First-principles data

orthorhombic NbTiO4 [Cmmm, no. 65] was studied in MACE-MPA-0 (machine-learned potential), where its cell volume per atom equals 11.5 Å^3/atom.
Within DFT (r2SCAN), monoclinic LaHO2 [P21/m, no. 11] is found to have a cell volume per atom of 13.4 Å^3/atom.
Within DFT (r2SCAN), Mg3Zn3As4 [P-42m] is found to have a cell volume per atom of 21.6 Å^3/atom.
In the lab, unstrained KMgF3 (Pm-3m) shows a volume of 12.67 Å³/atom (diffraction). perovskite potassium magnesium fluoride [Pm-3m, no. 221] (-1.5% uniaxial strain along [110]) was studied in PBE+D4, where its cell volume per atom equals 13.3 Å^3/atom.